Crystal & Symmetry & Case & Method & Remark & Result & experimental value \\
\hline
orthorhombic Ti$_5$Zn$_3$ & Cmmm & on the lattice of Ti5Al3 & HISS+SOC & - & electronic density of states near the Fermi level (within about 0.2 eV) 0.554 states/eV per atom & - \\
tetragonal CrHfCN & I$\bar{4}$m2 & - & HSE12s & - & electronic density of states near the Fermi level (within about 0.4 eV) 0.095 states/eV per atom; spin polarisation in the vicinity of the Fermi level 17.87 %; maximum local spin moment 2.702 μB & - \\
Sb2MoO6 & Aea2 & - & PBEsol & doubtful & calculated E$_{gap}$ 1.84 eV & - \\
Fe2Pd6Au & Fmmm & spins alternating (110) planes & PBEsol & - & total magnetic moment per atom 0.00 Bohr magnetons per atom & - \\
V3Cu & Cmmm & - & HSE06 & - & mean atomic volume 12.7 Å^3/atom & - \\
monoclinic Ag$_2$CdGeS$_3$Te & Pc & - & optB88-vdW & doubtful: it includes the strain energy of another functional's geometry & E − E(Cm ordering) 3.598 meV atom⁻¹ & - \\
orthorhombic In$_2$GaS & Cmcm & - & r2SCAN & - & cell parameter a 4.143 Å; unit-cell parameter b 21.48 Å; c-axis length 4.040 Å; ρ$_{calc}$ 6.122 g/cc; average distance from each atom to its closest neighbor 2.745 Å; smallest first-neighbour distance of sulfur 2.651 Å & - \\
orthorhombic HfZrW$_2$Si$_4$ & Pmmm & - & r2SCAN & - & electronic density of states near the Fermi level (within about 0.2 eV) 0.530 states/eV per atom & - \\
orthorhombic Y$_4$BSeS$_2$ & Cmmm & - & HISS & - & electronic density of states near the Fermi level (within about 0.4 eV) 0.219 states/eV per atom & - \\
BaFeSeO6 & P312 & on the lattice of BaFeTeO6 & LDA & - & total magnetic moment per atom 0.22 Bohr magnetons per atom & - \\
rhombohedral Pd$_3$Co$_2$AgIn$_2$ & R3m & - & HSE06 & doubtful & formation enthalpy -0.40 eV atom⁻¹ & - \\
orthorhombic Ni$_5$RuAl$_6$ & Cmmm & - & r2SCAN & - & electronic density of states near the Fermi level (within about 0.4 eV) 0.453 states/eV per atom; polycrystalline shear modulus in the Voigt-Reuss-Hill approximation 64.20 GPa; Young's modulus (Voigt–Reuss–Hill average) 172.4 GPa; ν (Hill average) 0.343; polycrystalline longitudinal sound velocity 6.477 km s⁻¹; transverse elastic wave velocity in the polycrystal 3.166 km s⁻¹ & - \\
orthorhombic TiVCu & Cmmm & on the lattice of HfTiCu & PET-OMat-S (machine-learned potential) & - & polycrystalline shear modulus in the Voigt-Reuss-Hill approximation 20.94 GPa; Young's modulus (Voigt–Reuss–Hill average) 55.46 GPa; ν (Hill average) 0.324; polycrystalline longitudinal sound velocity 3.918 km s⁻¹; transverse elastic wave velocity in the polycrystal 1.998 km s⁻¹; Debye temperature Θ$_D$ from the average sound velocity 258.5 K & - \\
monoclinic Co$_2$Ag$_2$Ir$_3$ & Cm & +1.6% biaxial strain in the (001) plane & HISS & - & calculated E$_{gap}$ 0.00 eV & - \\
MoN & Pnma & - & r2SCAN & - & mean atomic volume 10.1 Å^3/atom & MoN (P63mc): volume 10.01 Å³/atom (diffraction) \\
pyrochlore In$_2$Si$_2$O$_7$ & - & at 15 GPa & HSE06 & - & mean atomic volume 9.0 Å^3/atom & In2Si2O7 (C2/m) at ambient pressure: volume 11.89 Å³/atom (300 K, diffraction) \\
W4IrPt3 & Fmm2 & - & vdW-DF-cx & doubtful: it includes the strain energy of another functional's geometry & formation enthalpy -0.28 eV atom⁻¹ & - \\
rhombohedral LaTlTe$_2$ & R$\bar{3}$m & - & PBEsol & - & C$_{13}$ 25.31 GPa; C$_{33}$ 49.17 GPa; C$_{44}$ 27.49 GPa; ν (Hill average) 0.267; polycrystalline longitudinal sound velocity 2.861 km s⁻¹; transverse elastic wave velocity in the polycrystal 1.612 km s⁻¹ & - \\
orthorhombic CeFeGa$_2$ & Cmcm & - & HSE06 & doubtful: it relaxed to a cell whose proportions differ from the given one's by over 8% & mean atomic volume 17.6 Å^3/atom & - \\
tetragonal HfTi$_5$Sn$_4$ & P4/m & - & PET-OMat-S (machine-learned potential) & - & polycrystalline shear modulus in the Voigt-Reuss-Hill approximation 54.89 GPa; Young's modulus (Voigt–Reuss–Hill average) 139.9 GPa; C$_{11}$ 172.7 GPa; C$_{12}$ 80.64 GPa; C$_{13}$ 71.38 GPa; C$_{33}$ 144.2 GPa & - \\
tetragonal Hf$_5$Hg$_4$Al & P4/mmm & on the lattice of Hf5Zn4Al & HSE06 & - & calculated E$_{gap}$ 0.00 eV & - \\
rhombohedral Sc$_4$PdPt$_2$Ga & R$\bar{3}$m & +1.5% uniaxial strain along [0001] & r2SCAN & - & ⟨ε$_⊥$⟩ -0.444 % & - \\
monoclinic Cd$_2$Hg$_2$Zn$_4$SeS$_7$ & Pm & +1.5% shear strain between [010] and [001] & M06-SX & - & calculated E$_g$ (direct) 1.845 eV & - \\
tetragonal HfTiZr$_4$Si$_4$ & P4/m & +1% biaxial strain in the (001) plane & r2SCAN+SOC & - & mean atomic volume 18.3 Å^3/atom & - \\